{"compound": "niobium nitride (NbN)", "space_group": "P6_3mc, No. 186", "method": "AM05", "density of states within about 0.2 eV of the Fermi level [states/eV per atom]": 0.290, "mean Fermi velocity [10⁵ m/s]": 3.264, "energy relative to the rocksalt structure [meV/atom]": 296.9}
{"compound": "bismuth antimonide (BiSb)", "space_group": "R3m, No. 160", "method": "WC", "remark": "doubtful: it includes the strain energy of another functional's geometry", "energy relative to the P4/mmm structure [meV/atom]": -41.50}
{"compound": "Al3P2As", "space_group": "Cm, No. 8", "method": "GFN1-xTB (tight binding)", "elastic Debye temperature [K]": 419.5}
{"compound": "L12 FeNi3", "space_group": "Pm-3m, No. 221", "system": "+0.5% uniaxial strain parallel to [001]", "method": "optB88-vdW", "volume [Å³ per atom]": 11.0, "expt.": "unstrained FeNi3 (Pm-3m): volume = 11.14 Å³/atom (diffraction)"}
{"compound": "CuScSn2O6", "space_group": "Pmm2, No. 25", "method": "DFT (r2SCAN)", "remark": "doubtful", "density of states within about 0.2 eV of the Fermi level [states/eV per atom]": 0.107}
{"compound": "HoMnGe", "space_group": "Pnma, No. 62", "method": "DFT-PBE", "volume [Å³ per atom]": 19.1, "expt.": "volume = 19.36 Å³/atom (diffraction)"}
{"compound": "marcasite-type FeSe2", "space_group": "Pnnm", "method": "DFT-PBE", "remark": "doubtful: the k-points may have missed a band edge, or a crossing of bands", "calculated band gap [eV]": 0.36, "expt.": "band gap = 1.0 eV (orthorhombic)"}
{"compound": "MgTiO3", "space_group": "P4mm", "method": "MACE-MPA-0+D3(BJ) (machine-learned potential)", "remark": "doubtful: the cell is unstable against strain in DFT", "elastic constant C11 [GPa]": 172.3, "elastic constant C12 [GPa]": 40.14, "elastic constant C13 [GPa]": 42.43, "elastic constant C33 [GPa]": 96.87, "elastic constant C44 [GPa]": -85.04}
{"compound": "ordered Ba0.5Sr0.5NbO3", "space_group": "P4/mmm, No. 123", "method": "SevenNet-0 (machine-learned potential)", "energy of formation [eV per atom]": -2.80}
{"compound": "CuPt-ordered In0.5Ga0.5Sb", "space_group": "R3m, No. 160", "method": "DFT (r2SCAN)", "density [g/cm³]": 5.543, "mean distance to the nearest neighbour [Å]": 2.706, "lattice constant a [Å]": 4.488, "lattice constant c [Å]": 22.05, "mean distance from the Sb site to its 4 nearest neighbours [Å]": 2.752}
{"compound": "cubic hafnium oxide", "space_group": "Fm-3m, No. 225", "method": "PBE0@PBE", "calculated smallest direct gap [eV]": 6.277, "expt.": "HfO2 (monoclinic, P21/c): smallest direct gap = 5.61 eV (powder, 300 K, diffuse reflectance)"}
{"compound": "cesium (Cs)", "space_group": "Im-3m, No. 229", "system": "+1.5% (111) biaxial strain", "method": "PBE+SOC", "density of states within about 0.2 eV of the Fermi level [states/eV per atom]": 0.907, "mean Fermi velocity [10⁵ m/s]": 6.936, "energy relative to the unstrained cell [meV/atom]": 1.430, "mean in-plane stress, positive in tension [GPa]": 0.188}
{"compound": "Ba2BiTaO6", "space_group": "Pmm2, No. 25", "system": "keeping the Pb2BiTaO6 lattice", "method": "rev-vdW-DF2", "mean electron mass [electron masses]": 1.01}
{"compound": "cubic tungsten trioxide", "system": "-2% uniaxial strain parallel to [001]", "method": "DFT-PBE", "energy relative to the unstrained cell [meV/atom]": 11.63, "uniaxial stress, positive in tension [GPa]": -13.36}
{"compound": "Pb3Tl2O5F2", "space_group": "I4/mmm, No. 139", "method": "DFT (r2SCAN)", "mean electron mass [electron masses]": 0.32}
{"compound": "Tl2PbZnBr6", "space_group": "P4/mmm", "system": "at 1.5 GPa", "method": "DFT-PBE", "lattice constant a [Å]": 5.650, "lattice constant c [Å]": 10.74, "density [g/cm³]": 5.623, "mean distance to the nearest neighbour [Å]": 2.849, "mean distance from the Tl site to its 12 nearest neighbours [Å]": 3.942}
{"compound": "ScInO3", "space_group": "C2/m", "method": "DFT-PBE", "hole mass (harmonic mean over directions) [m_e]": 2.660}
{"compound": "PbGeC2", "space_group": "P-4m2, No. 115", "system": "uniaxial ε_[110] = +2%, ε⊥ = 0", "method": "PBE+D3", "remark": "without LO-TO splitting", "top optical phonon [cm⁻¹]": 601}
{"compound": "In4AlAs5", "space_group": "I-4", "method": "SevenNet-0 (machine-learned potential)", "volume [Å³ per atom]": 28.3}
{"compound": "CaH12O6Br2", "space_group": "P321", "system": "-1% uniaxial strain along [0001]", "method": "MACE-MPA-0 (machine-learned potential)", "energy relative to the unstrained cell [meV/atom]": 0.085, "uniaxial stress, positive in tension [GPa]": -0.244}
{"compound": "MoRe3S4Te4", "space_group": "R3m, No. 160", "system": "+1.5% (0001) biaxial strain", "method": "DFT-PBE", "lattice constant a [Å]": 7.278, "lattice constant c [Å]": 17.69, "density [g/cm³]": 7.936, "mean distance to the nearest neighbour [Å]": 2.515, "shortest distance from S to its first shell of neighbours [Å]": 2.349, "longest distance from S to its first shell of neighbours [Å]": 2.357}
{"compound": "CsCl-type ScAl", "system": "-1.2% (001) biaxial strain", "method": "DFT (r2SCAN)", "volume [Å³ per atom]": 19.1}
{"compound": "VMoS5", "space_group": "I4mm", "method": "DFT-PBE", "energy of formation [eV per atom]": -0.24}
{"compound": "kesterite-type Ag2ZnGeS4", "method": "PBE+D3(BJ)", "volume [Å³ per atom]": 21.3}